1. Rb3K3Hg3Te2Se (space group Imm2): BEEF-vdW formation enthalpy -0.80 eV per atom
2. MgLiSeI (space group R3m, no. 160): mBJ electron band mass 0.32 m_e
3. Al3Cu2NiHfY2 (space group Amm2, no. 38): DFT (LDA) (remark: doubtful: it relaxed to a cell whose proportions differ from the given one's by over 8%) mean density of states in a window of roughly ±0.2 eV centred on EF 0.624 states/eV per atom
4. CoAlSi (space group P21/m), at 9 GPa: DFT-r2SCAN calculated band-gap energy 0.00 eV
5. Ge3Si5 (space group R3m, no. 160), uniaxially strained by +0.8% along [0001]: GFN1-xTB (tight binding) E_strain 0.583 meV atom⁻¹, uniaxial stress (+ tensile, − compressive) 1.021 GPa
6. Ag2CaTe2 (space group P-3m1, no. 164): DFT-HSE06 average volume per atom 27.8 Å³/atom
7. RhY2Ge (space group Amm2, no. 38), in the Y2AuGe lattice: PET-OMAD-S (machine-learned potential) (remark: without LO-TO splitting) maximum zone-center phonon frequency (no LO-TO splitting) 194 1/cm
8. CdSc2Mg (space group Fm-3m, no. 225): DFT-r2SCAN electrical resistivity at 300 K 34.9 μΩ-cm
9. half-Heusler TiPtSn (space group F-43m): DFT-HSE06 (remark: doubtful: it includes the strain energy of another functional's geometry) formation enthalpy -0.99 eV per atom
10. Ga3PAs2 (space group P3m1, no. 156), uniaxially strained by +1% along [0001]: DFT-PBEsol average volume per atom 21.9 Å³/atom
11. delafossite silver indium oxide: rMS-RPBEl calculated minimum direct energy gap 1.136 eV [expt.: smallest direct gap 3.0 eV (3-layer polytype, powder, diffuse reflectance)]
12. Al2PtLi (space group Fm-3m, no. 225): HISS mean density of states in a window of roughly ±0.2 eV centred on EF 0.200 states/eV per atom, average Fermi velocity 11.90 10⁵ m/s
13. CuAg2Sr (space group R3m, no. 160): DFT-PBEsol electrical resistivity at 300 K 10.8 μΩ-cm
14. BiAs2PS6 (space group Pm): HSE06+D3(BJ) (remark: doubtful: it includes the strain energy of another functional's geometry) mixing enthalpy with respect to P21/m BiAs3S6 and P21/m BiP3S6 -4.381 meV atom⁻¹
15. Ca4Mg2SSe5 (space group C2/m): DFT-r2SCAN average volume per atom 23.8 Å³/atom
16. Bi2BaTe4 (space group R-3m, no. 166): rVV10 formation enthalpy -0.63 eV per atom
17. mercury(I) nitrite (space group P21/c, no. 14), at a pressure of 6 GPa: DD-RSH-CAM+SOC calculated band-gap energy 2.70 eV
18. Mg2PdO4 (space group Cmmm): DFT (LDA) formation enthalpy -2.08 eV per atom
19. Mo2W4HfTa (space group P-4m2, no. 115): PET-MAD-S 1.6 (machine-learned potential) Voigt–Reuss–Hill shear modulus 94.59 GPa, Hill-averaged Young's modulus 244.8 GPa, elastic constant C11 325.0 GPa, elastic constant C12 133.9 GPa, elastic constant C13 136.1 GPa, elastic constant C33 318.7 GPa
20. Li2CsTeBr (space group I4mm, no. 107): DFT-r2SCAN formation enthalpy -1.54 eV per atom
21. FeCaSrBaSe6 (space group F-43m, no. 216): optB88-vdW+SOC magnetic moment 0.26 μB per atom
22. Hf2CS (space group R-3m, no. 166): SevenNet-l3i5 (machine-learned potential) (remark: without LO-TO splitting) maximum zone-center phonon frequency (no LO-TO splitting) 634 1/cm
23. ZnBe3S3Te (space group R3m, no. 160): DFT-r2SCAN lowest ω_opt(Γ) (< 0 if imaginary) 113.0 1/cm
24. TaGaBa2O6 (space group Fm-3m, no. 225): DFT-PBEsol VRH Poisson's ratio 0.272, longitudinal sound velocity vl (polycrystalline) 6.039 km/s, polycrystalline shear wave velocity 3.381 km/s, ΘD (elastic) 477.2 K